Computed values

According to DFT-LDA, a (10-10) thin film of Sr (≈7 Å thick, Sr → La substitution at the outermost Sr sites) has a N(E) within ~0.2 eV of EF of 2.644 states/eV per atom.
At the r²SCAN level, Zn2SeTe [P3m1] shows a calculated max. energy gap near EF of 1.006 eV and a calculated highest occupied to lowest unoccupied eigenvalue gap of 1.006 eV. In experiments on ZnSe0.5Te0.5 (alloy, F-43m), the band gap is 2.12 eV.
At the PET-OMAD-S (machine-learned potential) level, ZnMg2Si3N6 [P31m] shows a bulk modulus K of 164 GPa.
At the PET-OMat-S (machine-learned potential) level, the (110) surface plane of NiCoW2 [Pmmm] (film 8.7 angstroms in thickness) shows a γ_surf of 2.51 J/m2.
At the GGA-PBEsol level, tantalum substituting for tungsten in Mo2W [P-3m1] (1/9 substitution) shows a substitution energy E_sub of -0.49 eV.
At the GGA-PBE level, silicon substituting for gallium in a sheet of GaSe (1/18 substitution) (remark: doubtful) shows an E_vac − EF of 3.88 eV.
At the rVV10 level, I substituting for Te (site 2 of 2) in Hf4TaS6Te4 [P-3m1] (1 in 16) shows a substitution energy E_sub of -0.39 eV.
According to DFT-LDA, a neutral iodine-on-selenium antisite defect in BiSeI [Pnma] (pure-element reservoirs, 24-atom supercell) (remark: doubtful: it includes the strain energy of another functional's geometry) has a defect formation enthalpy ΔHf of -0.01 eV.
According to rev-vdW-DF2, substitutional nitrogen (site 1 of 2) in hexagonal graphite (C) (dopant: N, 2.08%) has a calculated highest occupied to lowest unoccupied eigenvalue gap of 0.000 eV.
According to PBE+D3(BJ), a 2D sheet of Mo3SSe5 [Cm] (2-layer-thick film) has a calculated minimum direct energy gap of 1.343 eV.
According to HSE06@PBE, a sheet of SiH [P-3m1] (4 layers) has a calculated energy band gap of 2.78 eV.
According to GGA-PBE, the (001) surface plane of In [Cmce] (film 10.1 angstroms in thickness) has an E_vac − EF of 3.83 eV. As measured, In (I4/mmm) has a work function of 4.12 eV.
At the revPBE level, Ir3PtAg4 [P-6m2] shows a calculated energy band gap of 0.00 eV.
At the GGA-PBE level, the (11-20) surface of CuPt-ordered Ga2PAs [R3m] (7.8 Å film) shows an ionization energy of 5.18 eV.
According to SevenNet-l3i5+D3(BJ) (machine-learned potential), the (11-20) surface plane of AlGa2N3 [P3m1] (film 6.3 angstroms in thickness) has a γ_surf of 2.25 J/m2.
According to DFT-LDA, galena (PbS) [Fm-3m] has a bulk modulus K of 65 GPa. In experiments on it, the bulk modulus is 62 GPa (cubic, polycrystal, 293 K).